Calculated properties

cubic BaSrHfNbO6 (F-43m); DFT (PBE); density of states within about 0.2 eV of the Fermi energy: 0.221 states/eV per atom
rhombohedral BaCdF4 (R-3m); GLLB-SC (remark: doubtful); direction-averaged hole mass m_h (harmonic mean): 2.937 m0
alpha-cristobalite silicon(IV) oxide, -1.2% equibiaxial strain in (001); DFT (PBE); a: 5.030 Å; c: 7.093 Å; density: 2.224 g/cm^3; mean NN distance: 1.625 Å; distance from silicon to the closest atom in its first coordination shell: 1.625 Å; longest Si–neighbour distance in the first coordination sphere: 1.625 Å [expt.: unstrained SiO2 (cristobalite, P41212): density = 2.26 g/cm³ (X-ray density, phase in fly ash sintered at 1200 C, X-ray diffraction); unstrained SiO2 (α-cristobalite, P41212): a = 4.973, c = 6.926 Å]
hexagonal NbMoTe4 (P-6m2), -4.5% strain applied along the [11-20] axis; DFT (PBE); density of states within about 0.2 eV of the Fermi energy: 0.553 states/eV per atom
tetragonal Sr5OSe4 (I4/mmm); DFT (PBEsol); volume per atom: 27.6 Å³/atom
trigonal HfSeTe (P3m1); DFT (PBE) (remark: doubtful: it includes the strain energy of another functional's geometry); ΔH_f: -1.06 eV per atom
hexagonal TaMoS4 (P-6m2), +1% equibiaxial strain in (0001); PBE+D3(BJ); volume per atom: 18.4 Å³/atom
TiNiGeSi (Pm), +3% uniaxial strain along [100]; DFT (PBEsol); longest Si–neighbour distance in the first coordination sphere: 2.863 Å; average transverse strain: -1.070 %
SnSiC2 (P63mc), -2.4% biaxial strain in the (0001) plane; GW (G0W0@PBE); calculated bandgap: 1.48 eV
orthorhombic Li4AlTaO6 (Amm2), -3% equibiaxial strain in (100); DFT (PBEsol); direction-averaged hole mass m_h (harmonic mean): 1.843 m0; ΔE vs. the undeformed cell: 9.192 meV per atom; mean in-plane stress (negative in compression): -4.500 GPa
hexagonal KCo2Ga9 (P6/mmm); MACE-MPA-0 (machine-learned potential) (remark: without LO-TO splitting); ω_max(Γ): 301 cm^-1
trigonal CrMnPAs (P3m1); r2SCAN meta-GGA; density of states within about 0.2 eV of the Fermi energy: 0.488 states/eV per atom; average Fermi velocity: 3.905 10⁵ m/s; spin polarization near the Fermi level: 12.81 %; largest single-site spin moment (m_max): 2.919 μB
Cr8Mn4Ge3Si (R-3m); DFT (PBE); volume per atom: 12.7 Å³/atom
trigonal Cr5FeSe3Te3 (P3m1); PET-OMat-S (machine-learned potential); C44: 21.50 GPa; ν_H: 0.340; v_L (polycrystal): 3.686 km/s; aggregate shear-wave velocity V_S: 1.815 km/s; θ_D from the mean sound velocity: 220.6 K
trigonal Sn3S2Se (P-3m1); DFT (PBEsol); volume per atom: 24.5 Å³/atom
rhombohedral GaP (gallium monophosphide) (R-3m); PBE+D3; volume per atom: 21.0 Å³/atom [expt.: GaP (F-43m): volume = 20.24 Å³/atom (diffraction)]